formula, symmetry, case, functional, remark, result, observed
Ta6VCrMn8, I4/mmm, -, HSE06, -, average DOS within approximately ±0.4 eV of the Fermi level 0.298 states/eV per atom; G_VRH 153.2 GPa; modulus of elasticity (Hill average) 384.0 GPa; elastic tensor component C11 447.5 GPa; elastic tensor component C12 193.3 GPa; elastic tensor component C13 129.5 GPa, -
Sn3SeTe2, P-3m1, on the lattice of Ge3SeTe2, HSE06, -, calculated energy band gap 0.00 eV, -
CdCu8, I4/mmm, -, r²SCAN, -, density ρ 9.257 g/cm^3; ⟨dNN⟩ 2.499 Å; unit cell dimension a 7.793 Å; cell parameter along the c axis 3.667 Å; mean distance between the cadmium site and the 12 closest atoms 2.657 Å, -
InTlF6, R-3, -, HSE06, doubtful, hole effective mass (harmonic mean over directions) 1.906 m_0, -
TaWFe4, P-3m1, -, PBEsol, doubtful, formation enthalpy -0.17 eV atom⁻¹, -
TiP-type HfAs, -, +1% biaxial strain in the (0001) plane, PBEsol, -, calculated energy band gap 0.00 eV, -
Au5Ge, C2/m, on the lattice of Pt5Ge, PBEsol, -, calculated energy band gap 0.00 eV, -
MnFe2Ni5, Cmmm, -, SCAN, -, average DOS within approximately ±0.2 eV of the Fermi level 0.658 states/eV per atom; electron spin polarization in an energy window around EF -54.57 %; highest spin magnetic moment among all atomic sites 3.383 Bohr magnetons, -
CaAuGa6, P4/mmm, at 10 GPa, PET-OMat-S (machine-learned potential), -, atomic volume 17.8 Å³ per atom, -
TaVPt2, P4/mmm, -, PBEsol, doubtful, average DOS within approximately ±0.4 eV of the Fermi level 0.740 states/eV per atom, -
CsTaBr6, R-3, -, DD-RSH-CAM, -, calculated Eg^dir 4.006 eV, -
SrCa3O4, Pm-3m, -, rigid-ion Morse (force field), -, G_VRH 57.30 GPa; modulus of elasticity (Hill average) 145.3 GPa; elastic tensor component C11 232.7 GPa; elastic tensor component C12 39.90 GPa; elastic tensor component C44 39.89 GPa; νH 0.268, -
Zr2Pt2GaAl, P-6m2, -, PBEsol, -, calculated energy band gap 0.00 eV, -
V5Pd, P4/mmm, +1.6% biaxial strain in the (001) plane, MEAM (force field), -, "strain energy 5.399 meV atom⁻¹; average in-plane normal stress (+ tensile, − compressive) 3.694 GPa", -
ZrS, P4/nmm, +1% uniaxial strain along [100], MACE-MPA-0 (machine-learned potential), -, atomic volume 18.2 Å³ per atom, unstrained ZrS (P4/nmm): volume = 19.88 Å³/atom (diffraction)
PbHfN2, P4/nmm, on the lattice of BaHfN2, HLE17, -, effective mass of electrons 0.30 m_0, -
hexagonal La2O2S, P-3m1, +1.5% biaxial strain in the (0001) plane, r²SCAN, without LO-TO splitting, highest optical phonon frequency at Γ 416 1/cm, -
CaCu2SiSe3Te, Cm, Cm order with 54% unlike pairs, HSE06, -, calculated energy band gap 2.23 eV, -
C15 PuRh2, -, -, SOGGA, -, net magnetization 1.56 Bohr magnetons per atom, -
MgGa2SnN4, Pmm2, -, AK13, doubtful, mean electronic dielectric constant ε∞ 5.600; orientationally averaged refractive index in the long-wavelength limit 2.366, -
Cu3Sn, P63/mmc, -, PET-MAD-S 1.6 (machine-learned potential), -, atomic volume 14.1 Å³ per atom, "Cu3Sn (Cmcm): volume = 14.28 Å³/atom (293 K, diffraction)"
ZrIrGa5, P4/mmm, "+2% biaxial strain in the (001) plane, other dimensions held", v2-sregTM, -, calculated energy band gap 0.00 eV, -
HfWS2Se2, P-3m1, -, r²SCAN+rVV10, -, average DOS within approximately ±0.2 eV of the Fermi level 0.255 states/eV per atom; G_VRH 31.99 GPa; modulus of elasticity (Hill average) 76.28 GPa; elastic tensor component C11 151.0 GPa; elastic tensor component C12 20.54 GPa; elastic tensor component C13 11.89 GPa, -
Pt2Ni3, I4/mmm, on the lattice of Pt2Ag3, rev-vdW-DF2+SOC, -, net magnetization 0.57 Bohr magnetons per atom, -